| Crystal | Symmetry | System | measured | Functional | V/N [Å3/atom] |
|---|---|---|---|---|---|
| SiF4 | I-43m | P = 8 GPa | SiF4 (I-43m) at ambient pressure: volume 15.83 Å³/atom (diffraction) | rVV10 | 12 |
| AlInHfY | P4mm | - | - | MS-B86bl | 22 |
| In2AuAgZr8 | C2/m | (001) plane strained biaxially by +3% | - | DFT (r2SCAN) | 22 |
| VW3 | Fm-3m | - | - | r²SCAN+D3(BJ) | 15 |
| Hf3N4 | C2/m | (001) plane strained biaxially by -2.25% | unstrained Hf3N4 (I-43d): volume 10.75 Å³/atom (diffraction) | DFT-PBEsol | 13 |
| Zr6NiGa2 | P-62m | - | - | HSE12s | 20 |
| BaAl2Sn3 | P6/mmm | - | - | SevenNet-0 (machine-learned potential) | 28 |
| AlNaCs2BrF5 | I4mm | - | - | DFT-PBEsol | 20 |
| ZnCd6S7 | R3m | - | - | Stillinger-Weber (force field) | 24 |
| Mg2Pd3Sb | P-3m1 | - | - | r²SCAN-L | 17 |
| ScBaB2O6 | R-3 | - | - | OFR2 | 13 |
| LiScO2 | R-3m | - | - | rigid-ion Morse (force field) | 13 |